According to DFT (PBE), La2FeGa8 (space group P4/mmm) has a lattice constant a of 4.387 Å and a lattice constant c of 11.65 Å. At the DFT (LDA) level, GeSc2TiO6 (space group R3) ((0001) in-plane biaxial strain of +2%) shows a theoretical band gap of 1.69 eV. According to DFT (PBEsol), a sheet of Hf2Te2P (on the lattice of Ti2Te2P) has a density of states within about 0.2 eV of the Fermi level of 0.487 states/eV per atom. According to DFT (LDA), Ga2B2N3As (space group R3m) (at 1 gigapascals) has a density of states within about 0.2 eV of the Fermi level of 0.094 states/eV per atom. According to PET-OMAD-S (machine-learned potential), SrGa2 (space group P6/mmm) (-0.8% [1-100] uniaxial strain) has an energy relative to the unstrained cell of 0.413 meV/atom and a uniaxial stress, positive in tension of -0.676 GPa. At the MACE-MPA-0 (machine-learned potential) level, ZrSi2Ge3 (space group I-4m2) (remark: without LO-TO splitting) shows a highest zone-center phonon of 308 cm⁻¹. At the DFT (r2SCAN) level, GaAlNBi (space group Pmm2) shows a lattice constant a of 3.221 Å, a lattice constant b of 4.003 Å, a lattice constant c of 6.063 Å, a density of 6.790 g/cm³ and a mean distance to the nearest neighbour of 2.162 Å. According to rSCAN, KBaHfNbO6 (space group F-43m) (remark: doubtful: it includes the strain energy of another functional's geometry) has a formation energy of -3.23 eV per atom. At the hybrid DFT (HSE06) level, CdMgSSe (space group P3m1) (+1.5% [1-100] uniaxial strain) shows a theoretical band gap of 2.13 eV. According to EAM (force field), B2 NiTi (space group Pm-3m) has a shear modulus (Hill average) of 42.92 GPa, a Young's modulus (Hill average) of 116.0 GPa, an elastic constant C11 of 145.8 GPa, an elastic constant C12 of 121.5 GPa and an elastic constant C44 of 92.58 GPa. Experimentally, NiTi (Pm-3m) has a Young's modulus of 83 GPa (austenite, approximate), a C11 of 180 GPa (B2), a C12 of 150 GPa (B2) and a C44 of 40 GPa (B2). Experimentally, NiTi (phase not stated) has a shear modulus of 27 GPa (parent (austenite) phase). At the DFT (PBEsol) level, InVO4 (space group I4_1/a) shows a volume of 10.9 Å³ per atom. In experiments on InVO4 (Cmcm), the volume is 13.53 Å³/atom (diffraction). According to DFT (PBEsol), TiIrPb (space group P-62m) (at 2 gigapascals) has a density of states within about 0.2 eV of the Fermi level of 0.900 states/eV per atom. At the DFT (PBEsol) level, IrPtGeSi (space group Pmn21) shows a formation energy of -0.62 eV per atom. According to MEAM (force field), MnFe3 (space group C2/m) has a volume of 11.9 Å³ per atom. At the DFT (LDA) level, PbZrO2Se (space group P4/mmm) (at 20 gigapascals) shows a volume of 15.6 Å³ per atom. At the PBE+D3(BJ) level, SnVS2Se2 (space group P-3m1) shows a volume of 21.0 Å³ per atom.